Computed values

DFT-PBE gives rock-salt SrO (external pressure of 12 GPa) a polycrystalline shear modulus in the Voigt-Reuss-Hill approximation of 68.70 GPa, a Young's modulus (Voigt–Reuss–Hill average) of 176.4 GPa, an elastic constant C$_{11}$ of 273.2 GPa, an elastic constant C$_{12}$ of 67.07 GPa and an elastic constant C$_{44}$ of 52.09 GPa. Measurements on SrO (Fm-3m) at ambient pressure find a C12 of 45 GPa (ultrasonic pulse-echo) and a C44 of 59.5 GPa (single crystal, 200 K). Measurements on SrO (NaCl type, Fm-3m) at ambient pressure find a C11 of 173 GPa (single crystal, 298 K, adiabatic). Measurements on SrO (cubic, Fm-3m) at ambient pressure find a shear modulus of 59 GPa (293 K, polycrystal average from single-crystal data) and a Young's modulus of 143 GPa (polycrystal, 293 K).
PBEsol on HSE06 bands + SOC predicts that AlBPSb [P3m1, no. 156] has a hole mobility perpendicular to the c axis at 300 K of 1509 cm²/Vs, a hole mobility parallel to c at T = 300 K of 441.8 cm²/Vs, a μ$_h$ along the stress axis at 300 K of 441.8 cm²/Vs and a mean transverse hole mobility μ$_h$ (⊥ loading axis, T = 300 K) of 1509 cm²/Vs.
DFT-PBEsol gives Na$_2$LiCo$_3$O$_6$ [C2/m, no. 12] a density of 5.072 g cm⁻³, a mean nearest-neighbour distance of 1.992 Å, a lattice parameter along the a axis of 4.974 Å, a unit-cell parameter b of 8.611 Å, a c-axis lattice parameter of 5.248 Å and a conventional unit cell angle β of 108.4 deg.
DFT (r2SCAN) predicts that AuAg2In [P-6m2] has a polycrystalline shear modulus in the Voigt-Reuss-Hill approximation of 21.30 GPa, a Young's modulus (Voigt–Reuss–Hill average) of 59.23 GPa, an elastic constant C$_{11}$ of 106.7 GPa, an elastic constant C$_{12}$ of 77.05 GPa, an elastic constant C$_{13}$ of 77.12 GPa and an elastic constant C$_{33}$ of 140.8 GPa.